Simulation summary

Formula & Symmetry & measured & Functional & Remark & E$_f$ [eV per atom] \\
\hline
LuSc$_2$InN$_4$ & P2/m, No. 10 & - & MACE-MPA-0 (machine-learned potential) & - & -1.40 \\
Hf4Se & Pm-3m & - & SCAN+rVV10 & - & 0.04 \\
rock-salt zinc telluride & - & ZnTe (zincblende, F-43m): formation enthalpy -120.5 kJ/mol (298 K) & DFT-PBEsol & - & -0.17 \\
TaS2 & P-6m2 & TaS2 (P63/mmc): formation enthalpy -354 kJ/mol (powder, Kubaschewski's thermochemical tables) & MACE-MPA-0 (machine-learned potential) & doubtful: it includes the strain energy of another functional's geometry & -1.05 \\
Ru$_6$CoAu & Pm$\bar{3}$, No. 200 & - & LAK & doubtful: it includes the strain energy of another functional's geometry & 0.48 \\
Ti3WCu2 & P4/mmm & - & DFT-r2SCAN & - & -0.03 \\
Sc6O6SeS2 & P-31m & - & DFT-r2SCAN & - & -3.31 \\
C$_{13}$H$_{17}$I$_2$N$_5$O$_2$Pt & P$\bar{1}$, No. 2 & - & BEEF-vdW & doubtful: it includes the strain energy of another functional's geometry & -0.16 \\
Zr2RuNiBi2 & I-42d & - & DFT-PBEsol & - & -0.48 \\
ScAu$_6$Zn & Cm, No. 8 & - & AM05 & doubtful: it includes the strain energy of another functional's geometry & -0.32 \\
InGa3N3Sb & P3m1 & - & DFT (LDA) & - & -0.36 \\
Al3PSeS2 & Cm & - & r2SCAN+rVV10 & - & -0.73 \\
Ni$_6$Au$_2$SnPb$_{11}$ & Pm, No. 6 & - & AM05 & doubtful: it includes the strain energy of another functional's geometry & 0.04 \\
CoPd$_2$PtGe$_8$ & C2, No. 5 & - & DFT (LDA) & doubtful: it includes the strain energy of another functional's geometry & -0.25 \\
HfZrW$_4$ & F$\bar{4}$3m, No. 216 & - & DFT-r2SCAN & - & -0.15 \\
FeMn3Ni3 & R3m & - & DFT-r2SCAN & doubtful: it includes the strain energy of another functional's geometry & 0.37 \\
TiSn2S6 & P-31m & - & PET-OMat-S (machine-learned potential) & doubtful: it includes the strain energy of another functional's geometry & -0.61 \\
BaZnSb$_2$ & P4/nmm, No. 129 & - & DFT-PBEsol & - & -0.63 \\
Gd2Zn2Cu & C2/m & - & DFT-HSE06 & - & -0.25 \\
Co$_4$Ni$_3$Cu & P2/m, No. 10 & - & DFT-PBEsol & - & 0.04 \\
YRu4Pb6 & I-42m & - & PET-OMat-S (machine-learned potential) & - & 0.12 \\
Cu$_2$CoSn & F$\bar{4}$3m, No. 216 & - & rev-vdW-DF2 & doubtful: it includes the strain energy of another functional's geometry & 0.07 \\
rock-salt HgO & Fm-3m & HgO (montroydite, Pnma): formation enthalpy -21.71 kcal/mol (red form) & RPA@r2SCAN & doubtful: it includes the strain energy of another functional's geometry & -0.27 \\
RbNaPo & P4/nmm, No. 129 & - & vdW-DF-cx & - & -0.98 \\